Computed values

At the HSE06 level, gamma-Ge3N4 (space group Fd-3m) shows a calculated smallest direct band-gap energy Eg,dir of 3.53 eV.
According to CAM-B3LYP, skutterudite Ru4CeP12 (with r2SCAN cell and atomic positions) has a calculated smallest direct band-gap energy Eg,dir of 2.14 eV. Experiment gives it an optical gap of 0.2 eV (filled skutterudite, optical).
At the G0W0 from r2SCAN level, cotunnite-type SnCl2 (at the r2SCAN+rVV10 geometry) shows a calculated smallest direct band-gap energy Eg,dir of 5.03 eV. Experiment gives it a band gap of 3.9 eV (300 K, diffuse reflectance).
According to LAK, half-Heusler NiHoSb (remark: 4f levels left out) has a calculated smallest direct band-gap energy Eg,dir of 1.31 eV.
At the vdW-DF-cx level, W2BiErO9 (space group Pnma) (remark: 4f levels left out) shows a calculated smallest direct band-gap energy Eg,dir of 2.99 eV.
At the PBEsol level, CaGeO3 perovskite (space group Pnma) shows a calculated smallest direct band-gap energy Eg,dir of 2.46 eV.
At the HSE06 level, AsI3 (space group R-3) (at the r2SCAN+rVV10 geometry) shows a calculated smallest direct band-gap energy Eg,dir of 2.88 eV.
At the vdW-DF-cx level, claudetite (As2O3) (space group P21/c) shows a calculated smallest direct band-gap energy Eg,dir of 3.89 eV. Experiment gives it a band gap of 4.0 eV (monoclinic).